Calculated properties

- Li2MnV3O8 in P63mc, hexagonal: AM05 total magnetic moment per atom 0.56 μB/atom
- ordered In0.5Al0.5Sb0.5As0.5 in Pmm2, orthorhombic, constrained to the InGaSbAs lattice: PET-MAD-S 1.6 (machine-learned potential) bulk modulus B0 55 GPa
- CdHgSTe in P3m1, +0.8% biaxial strain in the (0001) plane: PBEsol strain energy per atom 0.779 meV/atom, average in-plane stress (tensile positive) 0.602 GPa
- ordered Sn0.5Ge0.5Te in Cm, monoclinic: PBEsol formation enthalpy -0.18 eV per atom
- MnP-type NiSi in Pnma, +2.4% uniaxial strain along [001], other dimensions held: PBEsol theoretical Eg 0.00 eV; vs observed: unstrained NiSi (Pnma): band gap 0 eV (a metal, no gap)
- Mo3ReS7Se in P3m1, +1% biaxial strain in the (0001) plane: PBE+D3(BJ) theoretical Eg 0.00 eV
- TaNb2C3 in Immm, orthorhombic, biaxial ε∥ = -1%, (001) plane: LDA cell parameter a 3.096 Å, cell length b 4.377 Å, c 9.447 Å, D_calc 10.45 g/cm3, ⟨dNN⟩ 2.189 Å, smallest first-neighbour distance of tantalum 2.189 Å
- Mg4PdZn in C2/m, monoclinic, uniaxial strain ∥ [010]: +0.5%: PBE DOS within ~0.2 eV of EF 0.279 states/eV per atom
- L12 Ni3Al: EAM (force field) arithmetic mean of the Voigt and Reuss shear moduli 43.52 GPa, VRH Young's modulus 115.8 GPa, elastic tensor component C11 146.2 GPa, elastic tensor component C12 98.28 GPa, elastic tensor component C44 64.85 GPa; vs observed: shear modulus 77 GPa (γ', polycrystalline average), Young's modulus 203.1 GPa (L1_2), C11 224.3 GPa (cubic, single crystal), C12 149 GPa (L1_2, extrapolated to 0 K), C44 125 GPa (quoted from Yoo)
- BiCu in P63/mmc, hexagonal: LDA DOS within ~0.2 eV of EF 0.416 states/eV per atom, mean carrier speed at the Fermi energy 8.588 10⁵ m/s
- LaYAl2O6 in R32, rhombohedral, uniaxial strain ∥ [11-20]: +1.2%: PBE0+D3(BJ)-ATM (remark: doubtful: the cells may differ in a second way, such as a distortion that only some of them made, so their differences needn't come from the stated change) theoretical minimum direct energy gap 6.588 eV
- PbSnSTe in Pmmn, -1.2% uniaxial strain along [001]: PBE lowest zone-center optical phonon frequency (negative if imaginary) -57.18 cm⁻¹
- SnGeO4 in P-421m: PBEsol elastic tensor component C13 151.4 GPa, elastic tensor component C33 465.5 GPa, elastic tensor component C44 105.1 GPa, VRH Poisson's ratio 0.282, polycrystalline longitudinal sound velocity 7.260 km/s, vt (polycrystal) 4.003 km/s
- wurtzite MgTe, under 6 GPa: r2SCAN static εr 6.7; vs observed: MgTe (β, wurtzite, P63mc) at ambient pressure: static permittivity 6.1
- Al3AsSb2 in P3m1, trigonal, biaxial ε∥ = +1.5%, (11-20) plane: r2SCAN (remark: doubtful: it includes the strain energy of another functional's geometry) strain energy per atom 10.54 meV/atom
- TaVSe5 in I4mm, tetragonal: PET-OMAD-S (machine-learned potential) lowest zone-center optical phonon frequency (negative if imaginary) -27.05 cm⁻¹
- Fe3Co2Mn in P-3m1, trigonal: r2SCAN total magnetic moment per atom 2.40 μB/atom
- Sc4InN5 in C2/m: r2SCANh theoretical minimum direct energy gap 2.350 eV
- LaNbO4 in P-4m2, tetragonal: PBE (remark: doubtful) average electron effective mass 0.68 m_0
- 1T-PtS2: r2SCAN+D3(BJ) (remark: without LO-TO splitting) maximum zone-center phonon frequency (no LO-TO splitting) 345 cm⁻¹; vs observed: PtS2 (P-3m1): highest zone-centre phonon 343 cm⁻¹ (film, Raman)
- monoclinic LaTaO4 in P21/c, -0.5% uniaxial strain along [010]: r2SCAN longest O bond length in the first coordination shell 2.042 Å, mean ε_trans 0.192 %
- ZrSiTe in P4/nmm: rev-vdW-DF2 (remark: doubtful) DOS within ~0.2 eV of EF 0.194 states/eV per atom
- Cu3Al5 in Pm, monoclinic, uniaxial strain ∥ [100]: +2%: PBE longest Al bond length in the first coordination shell 2.932 Å, mean ε_trans -0.610 %
- ordered Ta0.25Nb0.75O2 in P2/m, monoclinic: r2SCAN DOS within ~0.4 eV of EF 0.405 states/eV per atom
- CdZn2Te3 in I-4m2, +4.5% shear strain between [001] and [110]: PET-MAD-S 1.6 (machine-learned potential) lowest zone-center optical phonon frequency (negative if imaginary) 41.40 cm⁻¹
- Ga3P2As in Imm2, orthorhombic, uniaxial strain ∥ [001]: +1.2%: PBE hole effective mass mh* harmonically averaged over directions 0.144 m_0, strain energy per atom 0.792 meV/atom, uniaxial normal stress (compression negative) 1.070 GPa
- AgInTe2 in R3m, rhombohedral: LDA DOS within ~0.2 eV of EF 0.513 states/eV per atom, mean carrier speed at the Fermi energy 5.916 10⁵ m/s
- Ga2AlP3 in I-4m2, tetragonal, biaxial ε∥ = -0.8%, (001) plane: PBEsol theoretical minimum direct energy gap 1.732 eV
- Fe2Ni in Cmmm, orthorhombic: PBEsol DOS within ~0.4 eV of EF 0.976 states/eV per atom, spin polarization near the Fermi level -52.38 %, largest atomic spin magnetic moment 2.712 μ_B
- GeScSbSe2Te2 in I-4m2, +2.4% uniaxial strain along [001]: r2SCAN strain energy per atom 5.684 meV/atom, uniaxial normal stress (compression negative) 2.630 GPa
- ordered Ga0.25Al0.75As0.75Sb0.25 in R3m, rhombohedral: PET-MAD-S 1.6+D3(BJ) (machine-learned potential) arithmetic mean of the Voigt and Reuss shear moduli 35.74 GPa, VRH Young's modulus 90.38 GPa, elastic tensor component C11 116.5 GPa, elastic tensor component C12 40.07 GPa, elastic tensor component C13 32.58 GPa, elastic tensor component C33 131.9 GPa
- CrC in P-6m2, on the lattice of WC: PBEsol vt (polycrystal) 4.954 km/s, Debye temperature from elastic constants 737.5 K